Q: What does r2SCAN meta-GGA give for Ca2ZrTiO6 in P4/mmm, No. 123 (remark: doubtful)?
A: The directionally averaged hole effective mass (harmonic mean) is 1.461 m0.

Task: estimate the r2SCAN meta-GGA result for In3GaO in Pm-3m, No. 221.
Answer: formation enthalpy -0.16 eV/atom

Task: estimate the PET-MAD-S 1.6 (machine-learned potential) result for GaAlSe2 in I4/mcm (+1.5% biaxial strain in the (001) plane).
Answer: volume per atom 24.6 Å³ per atom

Task: estimate the r2SCAN meta-GGA result for Cd4ZnSTeSe3 in C2 (+1.6% uniaxial strain along [010]).
Answer: d_max from Cd to its first coordination shell 2.799 Å and average lateral strain -0.653 %

Q: What does r²SCAN+rVV10 give for C6H8I2N2Ni in P2/c, No. 13?
A: The average nearest-neighbor distance at the 3-coordinate I site is 2.665 Å.

Task: estimate the vdW-DF-C09 result for MgHF in Pmn21, No. 31.
Answer: directionally averaged hole effective mass (harmonic mean) 1.299 m0

Q: What does DFT (PBEsol) give for YAgCuSn in F-43m, No. 216 (on the lattice of YAgCuPb)?
A: The reflectance at 589 nm is 62.79 %, the refractive index at 589 nm is 2.760, the absorption index k at 589 nm is 3.941, the refractive index at 193 nm is 0.997 and the absorption index k at 193 nm is 1.967.

Task: estimate the r²SCAN+D3(BJ) result for RbPaF6 in Cmme, No. 67 (at 5 GPa).
Answer: volume per atom 15.5 Å³ per atom
Experiment gives RbPaF6 (Cmme) at ambient pressure a volume of 17.73 Å³/atom (diffraction).

Q: What does MACE-MPA-0 (machine-learned potential) give for Cu2HgGeSTe3 in Cm, No. 8?
A: The formation enthalpy is -0.18 eV/atom.

Q: What does DFT (PBEsol) give for Ti5Ta in P-62m?
A: The volume per atom is 16.9 Å³ per atom.

Task: estimate the DFT (PBEsol) result for Rb2KAu3Sb2 in R-3m, No. 166 (on the lattice of Rb2KAg3Sb2).
Answer: effective mass of electrons 0.23 m0

Task: estimate the WC result for cabriite (Pd2CuSn) (remark: doubtful: it includes the strain energy of another functional's geometry).
Answer: formation enthalpy -0.32 eV/atom

Q: What does DFT (PBEsol) give for Hf3Sn in Pm-3n, No. 223?
A: The polycrystalline Poisson's ratio ν (Hill average) is 0.342, the polycrystalline longitudinal elastic wave velocity vl is 3.693 km/s, the polycrystalline transverse sound velocity is 1.811 km/s and the elastic Debye temperature θD is 219.6 K.

Task: estimate the HSE06 hybrid DFT result for Ba2MnB2O6 in R-3m (remark: not the ground state).
Answer: largest local spin magnetic moment μ_spin 4.589 Bohr magnetons

Q: What does MACE-MPA-0 (machine-learned potential) give for Cs2TiWN4 in I-4, No. 82?
A: The volume per atom is 20.3 Å³ per atom.

Task: estimate the r²SCAN+rVV10 result for MnB4 (manganese tetraboride) in Pnnm, No. 58 (+0.75% uniaxial strain along [100]).
Answer: magnetic moment 0.13 Bohr magnetons per atom